{"formula": "CuAl2-type Ta₂Ni", "sg": "I4/mcm", "case": "(1 0 1) slab, 3.8 Å thin film", "xc": "LDA", "surface energy per unit area [J m⁻²]": 3.02}
{"formula": "Mg₃F₂Br₄", "sg": "I4/mmm", "xc": "PBE", "calculated smallest valence-to-conduction band gap at the same k-point [eV]": 3.328}
{"formula": "Zr₂Ir intermetallic", "sg": "I4/mcm", "case": "(1 0 1) slab, 10.6 Å thin film", "xc": "PBEsol", "near-Fermi-level density of states (DOS, window half-width ≈ 0.2 eV) [states/eV per atom]": 1.163}
{"formula": "W2Ni3Si", "sg": "P63/mmc", "case": "(10-10) surface, 4.1 Å film", "xc": "PBE", "near-Fermi-level density of states (DOS, window half-width ≈ 0.2 eV) [states/eV per atom]": 1.298}
{"formula": "lithium tantalum niobium oxide (Li₂TaNbO₆)", "sg": "C2", "xc": "SevenNet-0 (machine-learned potential)", "E_f [eV atom⁻¹]": -2.57}
{"formula": "BaGa₂Au₃ intermetallic", "sg": "P-3m1", "xc": "PET-OMAD-S (machine-learned potential)", "E_f [eV atom⁻¹]": -0.47}
{"formula": "Mg₃AlCd₃ intermetallic", "sg": "Cm", "xc": "LDA", "V/N [Å^3/atom]": 19.7}
{"formula": "PdNiGe2", "sg": "Pmn21", "xc": "PET-OMat-S (machine-learned potential)", "E_f [eV atom⁻¹]": -0.33}
{"formula": "GaAlAsSb", "sg": "P3m1", "xc": "PET-OMAD-S (machine-learned potential)", "E_f [eV atom⁻¹]": -0.19}
{"formula": "ordered Ge₀.₃Si₀.₇", "sg": "Imm2", "case": "Ga_Si (site 2 of 4), with 7.14% gallium", "xc": "LDA", "calculated electronic gap between occupied and empty levels [eV]": 0.000}
{"formula": "ordered Sc₀.₇₅Al₀.₂₅N", "sg": "Cmmm", "xc": "revPBE", "calculated widest gap in the density of states around EF [eV]": 0.283, "calculated electronic gap between occupied and empty levels [eV]": 0.283}
{"formula": "SiGe", "sg": "Pmma", "case": "neutral Ge-on-Si antisite, under -1.2% of biaxial strain in the (100) plane ({110} on the underlying cubic axes), 32-atom cell", "xc": "PBE0@PBE", "calculated widest gap in the density of states around EF [eV]": 1.469, "calculated electronic gap between occupied and empty levels [eV]": 1.469, "lab value": "Si0.5Ge0.5 (alloy, amorphous): optical gap = 1.43 eV (film, hydrogenated a-Si,Ge:H, about 50 at.% Ge, magnetron sputtered, Tauc plot)"}
{"formula": "3R-GaSe", "case": "As_Se (site 2 of 2), 1 out of 14", "xc": "revPBE+D3(BJ)", "calculated widest gap in the density of states around EF [eV]": 0.636, "calculated electronic gap between occupied and empty levels [eV]": 0.000, "lab value": "undoped GaSe (R3m): band gap = 2.0 eV"}
{"formula": "AuScSSe", "sg": "P3m1", "case": "sheet, 1 layer", "xc": "PBE+D3(BJ)", "remark": "doubtful", "ionization energy [eV]": 5.04}
{"formula": "rubidium aluminum hafnium oxide (RbAlHf₂O₆)", "sg": "P4/mmm", "xc": "mBJ", "average electron effective mass [m_e]": 0.63}
{"formula": "copper indium aluminum oxide (Cu₂InAlO₄)", "sg": "P-3m1", "xc": "PBEsol", "c33 [GPa]": 451.4, "c44 [GPa]": 25.81}